Computed values

Compound & Space group & Method & κL along a at 300 K (HSE06, BTE) [W/(m·K)] & κL along b at 300 K (BTE, HSE06) [W/(m·K)] & κL along c at 300 K (HSE06, phonon BTE) [W/(m·K)] & HSE06 BTE mean free path Λ50 at 50% thermal conductivity accumulation at 300 K [nm] & Isotropic average of κl at 300 K in the absence of isotopic disorder (HSE06 Boltzmann transport calculation) [W/(m·K)] & Four-phonon scattering rate normalized to the total rate for heat-carrying phonons at 300 K (BTE at the HSE06 level) [%] & experiment \\
\hline
tetragonal YLF & - & HSE06 & 4.81 & 4.81 & 6.21 & 27.0 & 5.29 & 7.0 & thermal conductivity = 7.2 W/(m K) (single crystal, in the basal plane), thermal conductivity = 7.2 W/(m K) (along c, 300 K) \\
lanthanum zinc oxide (La2ZnO4) & Pnma, No. 62 & HSE06 & 3.57 & 4.33 & 2.62 & 54.0 & 3.52 & 7.4 & - \\
copper magnesium indium sulfide (Cu2MgIn2S5) & Cm, No. 8 & HSE06 & 5.01 & 6.09 & 5.22 & 156.0 & 5.42 & 16.8 & - \\
alpha-samarium metaborate & - & HSE06 & 4.96 & 1.93 & 2.37 & 4.1 & 3.98 & 14.3 & - \\